Computed values

Calculations on C15 LuAl2 with BEEF-vdW yield a volume of 19.3 Å³/atom.

Calculations on monoclinic TaNi3 with PBEsol yield a volume of 11.9 Å³/atom. In experiments on TaNi3 (Pmmn), the volume is 12.22 Å³/atom (diffraction).

Calculations on K2PdSe10 in Pbam with r2SCAN+rVV10 yield a volume of 29.0 Å³/atom.

Calculations on Cs2Sb in Pnma, #62 with optB88-vdW yield a volume of 47.5 Å³/atom. In the lab, Cs2Sb (Pnma) shows a volume of 46.27 Å³/atom (diffraction).

Calculations on B20 PtAl in P213 with optB86b-vdW yield a volume of 14.7 Å³/atom.

With r2SCAN+D4, we obtain for KAg2SbS4 in I-42m, #121 a volume of 24.8 Å³/atom. Measurements on it find a volume of 25.01 Å³/atom (diffraction).

Calculations on CsCdAuS2 in Cmme, #67 with HSE06 yield a volume of 29.6 Å³/atom. Experimentally, it has a volume of 27.93 Å³/atom (diffraction).

With HSEsol, we obtain for B2 ScRh a volume of 16.0 Å³/atom. In experiments on it, the volume is 16.45 Å³/atom (diffraction).

Calculations on MnPS3 in C2/m with vdW-DF-cx yield a volume of 19.8 Å³/atom.

Calculations on SrC2-I with r2SCAN-L yield a volume of 18.8 Å³/atom. Experiment gives it a volume of 19.09 Å³/atom (diffraction).

With MS2, we obtain for Re2C in P63/mmc, #194 a volume of 11.4 Å³/atom.

With vdW-DF3-opt2, we obtain for geikielite (MgTiO3) a volume of 10.3 Å³/atom. When it is measured, the volume is 10.26 Å³/atom (diffraction).